Task: estimate the HSE06 result for Cd₂As₂O₇ in P1̄.
Answer: theoretical band-gap energy 3.6 eV

Q: What does HSE06 give for the (110) surface plane of Y₅AuCu₄ in P4/mmm (thickness t = 9.8 Å)?
A: The theoretical band-gap energy is 0.0 eV.

Q: What does HSE06 give for MnCo in Pmma?
A: The theoretical band-gap energy is 0.0 eV.

Task: estimate the PBEsol result for the (100) surface plane of Pb₄SnSe₂Te₃ in Imm2 (thickness t = 8.9 Å).
Answer: theoretical band-gap energy 0.7 eV

Q: What does PBEsol+SOC give for a slab cut parallel to the (010) plane of PbS₂ (around 10 angstroms thick, outermost lead swapped out for manganese)?
A: The theoretical band-gap energy is 0.0 eV.

Task: estimate the N12-SX result for the (010) surface plane of Si in P2₁/m (d_slab = 3.8 Å, hydrogen termination).
Answer: theoretical band-gap energy 3.8 eV
Experimentally, bulk Si (Fd-3m) has a band gap of 1.1 eV (bulk).

Q: What does HSE06 give for InGaAsSb in P222₁?
A: The theoretical band-gap energy is 0.2 eV.

Task: estimate the r2SCAN result for the (110) surface plane of MgTa₄Rh₅ in P4/mmm (thickness t = 8.2 Å).
Answer: theoretical band-gap energy 0.0 eV

Q: What does HSE12 give for a slab cut parallel to the (112̄0) plane of LaZrPd₂Sb₂ (roughly 9 angstroms thick, using the ordered phase's crystallographic axes, outermost lanthanum atoms replaced by lutetium)?
A: The theoretical band-gap energy is 0.0 eV.

Task: estimate the LDA result for the (111) surface of Ni in Fm-3m (12.0 Å film).
Answer: theoretical band-gap energy 0.0 eV
Experimentally, bulk Ni (Fm-3m) has a band gap of 0 eV (a metal, no gap).

Task: estimate the HSE06 result for the (110) surface plane of Cr₃Si₄ in I4/mmm (thickness t = 6.4 Å).
Answer: theoretical band-gap energy 0.0 eV

Q: What does HSE06 give for Al₂BPAs₂ in P3m1?
A: The theoretical band-gap energy is 1.1 eV.